Y2Pd3AuAl4 intermetallic (#115) was studied in DFT (r2SCAN), where its wavelength (dip in reflectance) equals 390 nm and its reflectance (dip in reflectance) equals 27 %.
the calcium scandium hafnium oxide Ca2ScHfO6 (#14) was studied in DFT (r2SCAN), where its volume equals 12.7 Å³ per atom.
Within r2SCAN+rVV10, the potassium terbium thulium selenide K4Tb3TmSe8 (#166) is found to have an electron density of states mass of 0.99 m_e, an effective density of conduction states at 300 K of 2.5e+19 per cm³, a distance to the next conduction band of 0.01 eV, a hole mass of 0.68 m_e, a hole density of states mass of 1.3 m_e and an effective density of valence states at 300 K of 3.9e+19 per cm³.
the rubidium potassium cadmium bromide Rb3K3CdBr8 (#166) was studied in hybrid DFT (HSE06), where its calculated least direct gap equals 4.66 eV and its calculated band gap with spin-orbit coupling equals 4.55 eV.
Sc2HfTi3N6 (C2/m) was studied in DFT (r2SCAN), where its width of hyperbolic range equals 0.00 eV and its mean interband ε2 from 800 to 2500 nm equals 15.
KScP2Se7 (C2) was studied in r2SCAN+rVV10, where its electron effective mass equals 0.56 electron masses.
Ni8ZnSi2 (C2/m) was studied in DFT (r2SCAN), where its mean Bader charge (Ni) equals -0.18 e, its mean Bader charge (Zn) equals 0.29 e and its mean Bader charge (Si) equals 0.57 e.
the lanthanum rhodium tin silicide La3Rh9Sn3Si2 (#189) was studied in DFT (r2SCAN), where its field gradient Vzz (Si) equals -1.68 ×10²¹ V/m² and its field gradient's asymmetry (Si) equals 0.00.
Sc5CSe5 (#12) was studied in DFT (r2SCAN), where its colour CIELAB (L*) equals 63, its colour CIELAB (a*) equals 0.00, its colour CIELAB (b*) equals -3 and its colour CIELAB (C*) equals 3.
Within r2SCAN+U+rVV10, the vanadium bromide VBr3 (#2) is found to have a bulk modulus of 19 GPa.
Within r2SCAN+U, UP2O7 (#1) is found to have a volume of 16.7 Å³ per atom. Experimentally, UP2O7 (Pna21) has a volume of 13.00 Å³/atom (diffraction).
YGeS (#139) was studied in DFT (r2SCAN), where its formation energy equals -1.51 eV per atom.
Within DFT (r2SCAN), the titanium aluminum silicide Ti12Al3Si (#47) is found to have a field gradient Vzz (Si) of -0.76 ×10²¹ V/m² and a field gradient's asymmetry (Si) of 0.20.
ZrBeCd intermetallic (#63) was studied in DFT (r2SCAN), where its interband ε2 (0.5 eV) equals 24, its interband ε2 (0.75 eV) equals 22, its interband ε2 (1 eV) equals 26, its interband ε2 (1.25 eV) equals 27, its interband ε2 (1.5 eV) equals 32 and its interband ε2 (2 eV) equals 35.
Sr2Pt3GaAl4 intermetallic (#115) was studied in DFT (r2SCAN), where its plasma frequency equals 4.80 eV, its rms Fermi velocity equals 5.97 ×10⁵ m/s, its resistivity times mean free path equals 13.3 ×10⁻¹⁶ Ω m², its lowest plasma frequency equals 2.90 eV, its highest plasma frequency equals 5.50 eV and its resistivity times mean free path along best axis equals 10.1 ×10⁻¹⁶ Ω m².
Within DFT (r2SCAN), RaSrCe2O6 (P21/m) is found to have a formation energy of -3.38 eV per atom.
Within DFT (r2SCAN), Ca2LaGa4 (Immm) is found to have a mean interband ε2 from 800 to 2500 nm of 21.
the gallium sulfide Ga2S3 (#178) was studied in DFT (r2SCAN), where its volume equals 21.9 Å³ per atom. When Ga2S3 (Cc) is measured, the volume is 21.34 Å³/atom (294 K, diffraction).
Within DFT (r2SCAN), the ytterbium zinc nitride YbZnN (#129) is found to have a calculated band gap with spin-orbit coupling of 0.00 eV.
Within DFT (r2SCAN), TbRhZn intermetallic (#62) is found to have a shear modulus of 32.8 GPa, a Young's modulus of 89.5 GPa, a Poisson ratio of 0.36, a density of 9.72 g/cm³, a hydrostatic bulk modulus of 110 GPa and a universal anisotropy index of 0.70.
Within hybrid DFT (HSE06), the potassium cobalt fluoride KCoF4 (#63) is found to have a calculated band gap of 4.36 eV.
the calcium tin sulfide CaSnS2 (#11) was studied in r2SCAN+rVV10, where its elastic constant (C44) equals 24.8 GPa, its elastic constant (C55) equals 21.5 GPa, its elastic constant (C66) equals 51.3 GPa, its elastic constant (C15) equals -4.8 GPa, its elastic constant (C25) equals -6.2 GPa and its elastic constant (C35) equals -5.7 GPa.
Ni(NO3)2·6H2O (#2) was studied in r2SCAN+U+rVV10, where its mean spins with what they induce (Ni) equals 2 μB.
Within DFT (r2SCAN), HfGa3 (Pm-3m) is found to have a wavelength (dip in reflectance) of 530 nm and a reflectance (dip in reflectance) of 55 %.